According to HISS, KCdSbI5Br (#1) has a theoretical lowest direct bandgap of 3.377 eV.

At the PBEsol+SOC level, rocksalt indium monoselenide (#225) ((001) plane strained biaxially by +0.75%) (remark: doubtful: the k-mesh, or the interpolation on it, may be too coarse; without LO-TO splitting) shows a highest-frequency Γ mode without LO–TO splitting of 109 cm⁻¹. Experiment gives unstrained InSe (gamma (layered), R3m) a highest zone-centre phonon of 227 cm⁻¹ (Raman).

At the r²SCAN level, Cs2AgRhF6 (Fm-3m) shows an electron effective mass of 0.97 mₑ.

According to MACE-MPA-0 (machine-learned potential), LiNaSO4 (#82) has a Hill shear modulus of 13.59 GPa, a polycrystalline Young's modulus (Hill) of 36.33 GPa, a stiffness matrix element C11 of 58.13 GPa, a stiffness matrix element C12 of 27.42 GPa, a stiffness matrix element C13 of 29.28 GPa and a stiffness matrix element C33 of 47.29 GPa.